Simulation summary

orthorhombic VW3 (Cmmm) was studied in PBEsol, where its average volume per atom equals 15 Å^3/atom.
Within r2SCAN+rVV10, monoclinic PtSSe (P2_1/m) (remark: doubtful) is found to have a density of states within about 0.2 eV of the Fermi energy of 0.109 states/eV per atom.
orthorhombic MoN2V (Pmm2) (on the lattice of NbVN2) was studied in r2SCAN, where its mean nearest-neighbor separation equals 2.137 Å and its mean bond length between the Mo site and its 6 nearest neighbours equals 2.171 Å.
InBAl2As4 (Pm) (-2.4% uniaxial strain along [100], other dimensions held) was studied in LDA (remark: doubtful), where its hole conductivity effective mass (directional harmonic mean) equals 0.178 mₑ.
Within rigid-ion Morse (force field), ilmenite-type ZnSiO3 (R-3) (-1.5% uniaxial strain along [1-100]) is found to have an E_strain of 1.607 meV per atom and a σ_uniaxial (tensile > 0) of -4.020 GPa.
Within PBEsol, ScGa3O6 (Cm) (+2% biaxial strain in the (001) plane) is found to have an average volume per atom of 11 Å^3/atom.
Within HSE06, hexagonal STeTi (P-6m2) is found to have a magnetic moment per atom of 0.1 Bohr magnetons per atom.
Within PBEsol, tetragonal Br2LuO2Sc (P4mm) (-2.4% biaxial strain in the (001) plane) is found to have a calculated electronic band gap of 3.6 eV.
Within PBE, Hf2SiN4 (I-42d) (+1.2% biaxial strain in the (001) plane) is found to have a CBM effective mass of 0.59 mₑ.
rhombohedral Ge2HfO10Zr2 (R-3m) was studied in PBE, where its average volume per atom equals 10 Å^3/atom.
Within PBEsol, hexagonal Ge2Ir3La (P6/mmm) (-1.5% uniaxial strain along [1-100]) (remark: without LO-TO splitting) is found to have a highest-frequency Γ mode without LO–TO splitting of 273 1/cm.
Ti4TaW3C4 (Cm) (+3% biaxial strain in the (001) plane, other dimensions held) was studied in r2SCAN, where its mean nearest-neighbor separation equals 2.131 Å, its shortest C nearest-neighbour distance equals 2.103 Å and its distance from carbon to the furthest atom in its first coordination sphere equals 2.199 Å.
Within HSE06@PBE, a 2D form of MoSe6Te2W3 (+2% uniaxial strain in its plane, at right angles to a shortest lattice vector, other dimensions held) (remark: doubtful) is found to have an electron affinity of 3.1 eV.
Within PBEsol, orthorhombic ferric niobate (Cmmm) (-1% biaxial strain in the (001) plane) (remark: not the ground state) is found to have an average volume per atom of 11 Å^3/atom. Experiment gives unstrained FeNbO4 (P2/c) a volume of 10.82 Å³/atom (diffraction).
monoclinic Pt3S2Se4 (C2/m) (-0.8% biaxial strain in the (001) plane) was studied in PET-MAD-S 1.6+D3(BJ) (machine-learned potential) (remark: doubtful: it relaxed to a cell whose proportions differ from the given one's by over 8%), where its average volume per atom equals 20 Å^3/atom.
Within PET-OMat-S (machine-learned potential), monoclinic Co4NiRh (Cm) (+1% biaxial strain in the (001) plane) is found to have an average volume per atom of 12 Å^3/atom.